DFT results

fcc palladium; MEAM (force field); volume: 15 Å³ per atom [lab value: volume = 14.71 Å³/atom (diffraction)]